First-principles data

W2MoGe6 (tungsten molybdenum germanide) (space group No. 21); r2SCAN; heat of formation: 0.13 eV per atom
ReB3 (space group R-3m), -3% biaxial strain in the (0001) plane; PET-MAD-S 1.6 (machine-learned potential); ΔE vs. the undeformed cell: 28.30 meV per atom; average of the two in-plane principal stresses (tension taken as positive): -18.62 GPa
FeBr3 (iron bromide) (space group No. 148), P = 0.5 GPa; r2SCAN+rVV10; ΔV/V_0: -2.612 %
Pd-Ni compound Pd5Ni (space group No. 189); EAM (force field); V/N: 14.3 Å3/atom
beta-Ga2O3 (space group No. 12); r2SCAN; a-axis lattice constant: 12.28 Å; b lattice parameter: 3.048 Å; lattice parameter c: 5.828 Å; density: 5.876 g/cm^3; average nearest-neighbor distance: 1.868 Å; ∠(a, c) of the conventional cell: 103.8 degrees; vs measured: a = 4.982, c = 13.433 Å (298 K, on the paper's own axes), density 5.863 g/cm³ (β)
CoZr4N5 (space group I4/m); MS0 (remark: not the ground state); magnetic moment: 0.23 μ_B/atom
Ag-Sn compound Ag2Sn (space group No. 63); PBEsol; heat of formation: -0.01 eV per atom
Fe3Co3Pt2 (space group Pmm2); r2SCAN (remark: doubtful: it includes the strain energy of another functional's geometry); heat of formation: -0.08 eV per atom
RuCu2O5 (space group I4mm); rev-vdW-DF2 (remark: doubtful); lattice parameter c: 9.069 Å
HfZrAg (space group I4mm); HSE06 (remark: doubtful: it includes the strain energy of another functional's geometry); heat of formation: -0.11 eV per atom
CaSn2Te3 (calcium tin telluride) (space group No. 164), -1% (0001) biaxial strain; r2SCAN; V/N: 32.5 Å3/atom
Y2RuNiGe4 (space group Amm2); vdW-DF2; V/N: 20.4 Å3/atom
scheelite-type CaMoO4 (space group I41/a), +2% biaxial strain in the (001) plane, other dimensions held; PBEsol; theoretical VBM–CBM gap: 3.39 eV; vs measured: unstrained CaMoO4 (I41/a): band gap 3.87 eV (powder, optical band gap)
K2NaGeOF5 (space group I4mm); HSE06; V/N: 14.3 Å3/atom
Hf2FeN (space group P63/mmc); r2SCAN (remark: doubtful); atomic orbital magnetic moment (most magnetic element): 0.052 μB
Co-Ni-Al compound Co2NiAl5 (space group No. 107), ε_[100] = -2.4%, uniaxial; PBEsol; DOS near E_F (about ±0.2 eV): 0.560 states/eV per atom; ΔE vs. the undeformed cell: 2.210 meV per atom; uniaxial tensile stress (negative in compression): -2.247 GPa
CuNiO2 (copper nickel oxide) (space group No. 98), +2% (100) biaxial strain; r2SCAN; theoretical VBM–CBM gap: 0.00 eV; vs measured: CuNiO2 (phase not stated): band gap 2.4 eV (sol-gel film on p-Si)
Ba2CeSnO6 (space group Fm-3m); CHGNet 0.3.0+D3(BJ) (machine-learned potential); V/N: 16.0 Å3/atom
Pt-Pd compound PtPd7 (space group No. 65), ε_[001] = +3%, uniaxial; r2SCAN; V/N: 15.1 Å3/atom
V4Cr (space group R-3m); MACE-MPA-0 (machine-learned potential) (remark: without LO-TO splitting); highest phonon wavenumber at q = 0 (without LO–TO splitting): 293 cm^-1
Cr5Co3 (space group Cmmm); rVV10 (remark: doubtful: it includes the strain energy of another functional's geometry); heat of formation: 0.11 eV per atom
WCr2PtC (space group P4/mmm); PBEsol+DMFT; maximum PM-phase persistent d-shell moment: 0.970 μB; highest instantaneous on-site magnetic moment of the d electrons: 2.248 μB; quasiparticle mass enhancement factor m*/m_b: 1.899
Sc-Ag-Ga compound ScAgGa (space group No. 187); revTPSS; heat of formation: -0.48 eV per atom
C6F8O4 (space group No. 2), ε_[100] = +3%, uniaxial; B3PW91; theoretical VBM–CBM gap: 4.83 eV